Simulation summary

As measured, Hg3AsS4Cl (P63mc) has a = 7.45, c = 9.022 Å (single crystal, 293 K, single-crystal X-ray diffraction). Hg₃AsS₄Cl (space group No. 186) was studied in r²SCAN, where its length of lattice vector a equals 7.511 Å and its cell parameter along the c axis equals 9.263 Å. Experiment gives FeSi2 (Cmce) a formation enthalpy of -81.17 kJ/mol. Within MS2, orthorhombic FeSi₂ is found to have a formation energy per atom of -0.24 eV per atom. When NiTiO3 (R-3) is measured, the formation enthalpy is -1202 kJ/mol (298 K, Kubaschewski's thermochemical tables). ilmenite NiTiO₃ was studied in r2SCAN0, where its formation energy per atom equals -2.82 eV per atom. Experiment gives Y3Sc2Al3O12 (Ia-3d) a band gap of 6.0 eV (garnet, 298 K). Within r2SCAN with independent particles and HSE06's gap, where absorption reaches 1 per μm, Y3Sc2Al3O12 (space group Ia-3d) (on the r2SCAN structure) is found to have a computed E_g^opt of 6.37 eV.